Calculated properties

Within AFQMC on cohesion (with the RPA's size correction), antifluorite beryllium carbide is found to have an AFQMC cohesive energy of 5.18 eV atom⁻¹ and a proportion of the cohesion energy arising from correlation effects of 26 %. Experiment gives it a cohesive energy of 5.12 eV per atom (cubic, atomization energy from thermochemical data at 298 K). Within r2SCAN+U, NiSc2O4 (space group P-1, No. 2) is found to have a calculated E_g^dir of 3.56 eV. Within PBEsol, PrH3 (praseodymium trihydride) (space group C2/m, No. 12) is found to have a G of 40 GPa and a modulus of elasticity in tension of 104 GPa. YNiZn4 (space group Cmcm) was studied in r2SCAN, where its magnetic moment equals 0.00 Bohr magnetons per atom. Within r2SCAN, Co4Sn5 (space group P4/mmm) is found to have an atomic volume of 18.6 Å3/atom. Mn3GeP4 (space group Cm, No. 8) was studied in r2SCAN, where its D_calc equals 3.70 g/cc, its ΔE vs. competing phases equals 212 meV per atom, its cohesive energy (E_coh) equals 3.62 eV atom⁻¹ and its density of states at the Fermi energy equals 0.26 per eV per atom. Within r2SCAN, NbVO5 (space group I-4, No. 82) is found to have an atomic volume of 14.3 Å3/atom. CsAgI2 (space group C2/c, No. 15) was studied in r2SCAN, where its D_calc equals 4.60 g/cc, its ΔE vs. competing phases equals 11 meV per atom and its cohesive energy (E_coh) equals 2.57 eV atom⁻¹. Within r2SCAN, Ba2BiInO6 (space group Fm-3m) is found to have a ΔH_f of -2.14 eV atom⁻¹. Within r2SCAN, Ti6Ge (space group R-3m, No. 166) is found to have a magnetic moment of 0.00 Bohr magnetons per atom. Within r2SCAN, NaMgSi3N5 (space group P21) is found to have a magnetic moment of 0.00 Bohr magnetons per atom. Within r2SCAN0, KNdF4 (space group Pnma, No. 62) is found to have an atomic volume of 14.9 Å3/atom. Within r2SCAN, KSrSb (space group F-43m) is found to have a G of 12 GPa and a modulus of elasticity in tension of 31 GPa. PbFe2TeO6 (space group Cmc21) was studied in r2SCAN+U, where its K_0 equals 90 GPa. Within r2SCAN, a (0001)-oriented Co3Ni3C surface (space group P-31m, No. 162) is found to have a surface formation energy of 1.71 J/m^2. Within r2SCAN, Co3In (space group Cmcm) is found to have a maximum magnetic moment on an individual atom of 1.97 μB, a saturation magnetisation μ_0M_s of 0.00 T, an abs((N_↑ − N_↓)/(N_↑ + N_↓)) at E_F of 0.00 % and a lowest energy among non-FM spin configurations, referenced to FM of -19 meV per magnetic atom. ZrSnN2 (space group R3m, No. 160) was studied in HSE06, where its calculated E_g^dir equals 2.47 eV and its calculated band gap including spin-orbit coupling equals 1.45 eV. Ge4O7 (space group P21/c, No. 14) was studied in r2SCAN, where its magnetic moment equals 0.00 Bohr magnetons per atom. LiRh2Ga (space group Fm-3m, No. 225) was studied in PBEsol, where its D_calc equals 9.30 g/cc, its ΔE vs. competing phases equals 17 meV per atom and its density of states at the Fermi energy equals 0.73 per eV per atom. Within the RPA on formation and cohesion (on r2SCAN's orbitals), PON (space group I212121) is found to have an E_f (RPA) of -1.15 eV atom⁻¹ and an E_coh (RPA) of 4.68 eV atom⁻¹. Experimentally, PON (alloy, I-42d) has a formation enthalpy of -371.7 kJ/mol (298 K, high-temperature solution calorimetry in sodium molybdate melt). PbPuTe2 (space group R-3m, No. 166) was studied in r2SCAN+rVV10, where its K_0 equals 44 GPa. Within r2SCAN+rVV10, Sc4MnCo6Si (space group P-3m1, No. 164) is found to have a ΔH_f of -0.31 eV atom⁻¹. LaTa2NbN6 (space group I-4m2, No. 119) was studied in r2SCAN, where its D_calc equals 7.96 g/cc, its ΔE vs. competing phases equals 142 meV per atom and its cohesive energy (E_coh) equals 6.71 eV atom⁻¹. NiNbF8 (space group P21) was studied in r2SCAN+U+rVV10, where its ΔH_f equals -2.72 eV atom⁻¹.